Calculated properties

| compound | symmetry | case | experiment | theory | remark | result |
|---|---|---|---|---|---|---|
| Ir2Pd2CoNi3Si4 | Fmm2, no. 42 | Fmm2 ordering | - | hybrid DFT (HSE06) | - | calculated band gap E_g 0.00 eV |
| MoAl5 | P321, no. 150 | - | volume = 15.45 Å³/atom (diffraction) | hybrid DFT (HSE06) | - | volume 15.2 Å^3/atom |
| CS2 | P42/mnm, no. 136 | at p = 4.5 GPa | - | r2SCAN+D3(BJ) | - | volume 19.9 Å^3/atom |
| MgTaRu2 | P4/mmm, no. 123 | - | - | PBEsol+SOC | - | volume 15.1 Å^3/atom |
| Ta3Ni | Pm-3n, no. 223 | - | - | DFT (PBEsol) | doubtful: the average over energy may be far from the value at the Fermi level itself, and can even change the other way | electronic DOS in a window of about ±0.2 eV centered on the Fermi energy 0.981 states/eV per atom |
| CaAgTeF | P4/nmm, no. 129 | under uniaxial strain of +1% in the [001] direction | - | hybrid DFT (HSE06) | - | calculated band gap E_g 2.13 eV |
| MoPt3 | P63/mmc | - | - | MACE-MPA-0 (machine-learned potential) | - | B_0 269 GPa |
| MnCoAl2 | P4/mmm, no. 123 | fixed MnCoZn2 cell | - | DFT (PBEsol) | - | orbital contribution to the magnetic moment of the most magnetic element 0.024 μ_B |
| Sr4PdAu3 | Pmm2, no. 25 | under uniaxial strain of +0.75% in the [001] direction | - | DFT (PBEsol) | - | volume 28.1 Å^3/atom |
| ZrNi3Ge2 | P63/mmc, no. 194 | fixed TiNi3Ge2 cell | - | DFT-LDA | - | electronic DOS in a window of about ±0.4 eV centered on the Fermi energy 0.561 states/eV per atom |
| Pt9AuSn2 | P4/mmm | +3% biaxial strain in the (001) plane | - | DFT (r2SCAN) | - | electronic DOS in a window of about ±0.4 eV centered on the Fermi energy 0.789 states/eV per atom; average in-plane stress (σ_xx + σ_yy)/2 (tensile > 0) 4.204 GPa |
| Ti2CrRuN4 | P-6m2, no. 187 | - | - | DFT (r2SCAN) | - | volume 9.3 Å^3/atom |